Calculated properties

Crystal  Symmetry  System  Functional  Remark  Result  expt.
Hg3STe2  P-3m1  -  PBEsol  -  volume per atom 24.8 Å³/atom  -
Cu2TaNbS6  Pmc21  -0.8% uniaxial strain along [010]  PBE  -  elastic strain energy 0.231 meV atom⁻¹; stress along the uniaxial loading direction (positive for tension) -0.396 GPa  -
rhombohedral NaLiBi2O6  R3  -  MACE-MPA-0 (machine-learned potential)  -  volume per atom 14.2 Å³/atom  -
NiAgRu2  P4mm  -  PBE  -  crystal density 10.84 g/cc; mean nearest-neighbor separation 2.625 Å; a 2.723 Å; c-axis length 7.617 Å; mean bond length between the Ru site and its 12 nearest neighbours 2.689 Å  -
Sn2Si3C2Ge3  R3m  +2.4% biaxial strain in the (0001) plane  SevenNet-l3i5 (machine-learned potential)  -  elastic strain energy 2.764 meV atom⁻¹; average of the two in-plane principal stresses (tension taken as positive) 0.998 GPa  -
rhombohedral GaBAs2  R3m  -  GW (G0W0 from PBE)  -  theoretical minimum direct band gap 0.919 eV  -
chalcopyrite cadmium tin diarsenide  -  -  r²SCAN  -  elastic tensor component C44 35.11 GPa; νH 0.299; aggregate compressional wave velocity VP 4.014 km s⁻¹; transverse sound velocity vt of the polycrystalline aggregate 2.148 km s⁻¹; Debye characteristic temperature from elastic data 234.1 K  transverse speed of sound = 2.06 km/s, Debye temperature = 234 K (from data near 4 K, thermal conductivity)
orthorhombic BaSrCa2Sn2  Pmn21  +1.8% [001]/[100] shear strain  PBEsol  doubtful: the gap is so narrow that the bands may be inverted  electron effective mass 0.19 m0  -
tetragonal diplatinum silicide  I4/mmm  at p = 5 GPa  PBE  -  change in cell volume -2.259 %  -
zinc-blende CdS  F-43m  -  PBE  -  a 5.932 Å; crystal density 4.597 g/cc; mean nearest-neighbor separation 2.569 Å  a = 5.825 Å (zincblende, 298 K), density = 4.826 g/cm³ (sphalerite)
orthorhombic magnesium zirconium trioxide  Pnma  -  PBEsol  -  E_form -3.12 eV atom⁻¹  -
tetragonal ordered PbS0.5Se0.5  P4/nmm  -  GW (G0W0 from PBE)  -  theoretical band gap 0.60 eV  PbS0.5Se0.5 (alloy, Fm-3m): band gap = 0.33 eV (300 K)
tetragonal CsKNO8I  I-4m2  -  revPBE  doubtful: the average over energy may be far from the value at the Fermi level itself, and can even change the other way  electronic density of states near the Fermi level (within about 0.4 eV) 0.639 states/eV per atom  -
orthorhombic Ba2LaFe3O7  Fmmm  -  PBE+U  -  a 7.820 Å; b lattice parameter 8.293 Å; c-axis length 23.87 Å  -
hexagonal ordered Ge0.5Si0.5C  P63mc  -  B3LYP  -  theoretical minimum direct band gap 5.313 eV  -
monoclinic Y2GeSiO7  Cm  -  HSE06  -  theoretical band gap 6.15 eV  -
tetragonal Pb3SnSe4  P4/mmm  -  MACE-MPA-0 (machine-learned potential)  -  volume per atom 29.6 Å³/atom  -
MnFe2  Fmmm  -4.5% biaxial strain in the (001) plane, other dimensions held  PBEsol  -  mean nearest-neighbor separation 2.286 Å; shortest Mn nearest-neighbour distance 2.286 Å; first-shell Mn bond distance (max.) 2.379 Å  -
rutile germanium oxide  P42/mnm  +0.8% strain applied along the [100] axis  PET-MAD-S 1.6 (machine-learned potential)  -  elastic strain energy 0.425 meV atom⁻¹; stress along the uniaxial loading direction (positive for tension) 1.779 GPa  -
tetragonal Ga3B2N5  I-4m2  -  PBEsol  -  volume per atom 8.9 Å³/atom  -
ScGe2SbTe5  P3m1  at 6 GPa  HSE06  doubtful: the step to a band edge, which was taken from another method's bands, may not hold here  theoretical band gap 0.25 eV  -
orthorhombic SnPbSeTe  Pmn21  -  HSE06@PBE  -  theoretical minimum direct band gap 0.864 eV  -
monoclinic Cd4SSe2Te  Pm  (001)-plane biaxial strain: +2%  r²SCAN  -  volume per atom 30.0 Å³/atom  -
orthorhombic CoNiGe2  Pmc21  -  r²SCAN  -  volume per atom 13.1 Å³/atom  -